zirconium diselenide (P-3m1) was studied in GFN1-xTB (tight binding) (remark: doubtful: it relaxed to a cell whose proportions differ from the given one's by over 8%), where its calculated electronic band gap equals 0.00 eV. Measurements on it find a band gap of 1.18 eV. Within PET-OMat-S (machine-learned potential), Ni2GeSi (Pmc21) is found to have an atomic volume of 12.9 A^3/atom. MgZnSnSiO6 (R3) (2 + 2 superlattice) was studied in PBEsol, where its ΔE_f equals -2.18 eV atom⁻¹. Within PBEsol+D3, a sheet of cadmium(II) chloride is found to have an E_vac − E_CBM of 4.15 eV. Within r²SCAN, MgCdHgTe3 (Imm2) is found to have a hole effective mass (harmonic mean over directions) of 0.228 m₀. Within HSE06, a sheet of SbBiSeTe2 (two layers, parallel, Te over Se) (remark: doubtful) is found to have an E_vac − E_CBM of 4.37 eV. Within PET-MAD-S 1.6 (machine-learned potential), Pb2SSe (P3m1) is found to have an atomic volume of 28.7 A^3/atom. Within r²SCAN, TaNbCTe (Imm2) (remark: doubtful: the average over energy may be far from the value at the Fermi level itself, and can even change the other way) is found to have a mean density of states in a window of roughly ±0.4 eV centred on E_F of 0.324 states/eV per atom.